Computed values

Crystal & Symmetry & Case & Method & Remark & Result & observed \\
\hline
Co7Mn & Fm-3m & +1% biaxial strain in the (110) plane & DFT (LDA) & - & density of states within about 0.2 eV of the Fermi level 1.646 states/eV per atom; spin polarisation near the Fermi level -9.81 %; largest spin moment on one atom 1.606 μB & - \\
MoNbSi & Pnma & at 5 GPa & DFT (r2SCAN) & - & density of states within about 0.4 eV of the Fermi level 0.626 states/eV per atom & - \\
CdPb2S2Se & Imm2 & +1.5% shear strain between [001] and [100] & hybrid DFT (HSE06) & - & calculated smallest direct gap 1.608 eV; hole mass (harmonic mean over directions) 0.254 m_e; energy relative to the unstrained cell 0.482 meV/atom; shear stress 0.407 GPa & - \\
AlAsS2 & P2/c & - & DFT (r2SCAN) & - & density of states within about 0.2 eV of the Fermi level 0.159 states/eV per atom & - \\
ordered Cd0.25Zn0.75S & P-4m2 & - & r2SCAN-L & - & formation energy -0.89 eV/atom & - \\
SnAg2Mg & P4/mmm & - & hybrid DFT (HSE06) & - & bulk modulus 70 GPa & - \\
C28H12F4N4O2S2 & P-1 & at 2 GPa & r2SCAN+D3(BJ) & doubtful: the cell isn't fully relaxed & volume 9.9 Å³/atom & C28H12F4N4O2S2 (P-1) at ambient pressure: volume = 11.58 Å³/atom (298 K, diffraction) \\
Al2CuCo3 & P3m1 & - & DFT (r2SCAN) & - & density of states within about 0.2 eV of the Fermi level 0.461 states/eV per atom; spin polarisation near the Fermi level -25.64 %; largest spin moment on one atom 1.730 μB & - \\